{"compound": "hexagonal LaPd₂Zn", "space_group": "P6₃/mmc, No. 194", "method": "PBE", "density of states within about 0.2 eV of the Fermi level [states/eV per atom]": 0.412}
{"compound": "(10-11) ilmenite-type ZnTiO₃ surface", "system": "8.4 Å thick layer", "method": "PBEsol", "surface energy [J/m²]": 1.16}
{"compound": "orthorhombic CoIrSi₂", "space_group": "Pmn2₁, No. 31", "method": "LDA", "formation energy [eV per atom]": -0.67}
{"compound": "SnSSe", "space_group": "P3m1", "method": "PBEsol0", "computed widest gap near the Fermi level [eV]": 1.957, "computed gap between filled and empty levels [eV]": 1.957, "experiment": "SnSSe (alloy, P-3m1): band gap 1.59 eV (nanostructure, diffuse reflectance)"}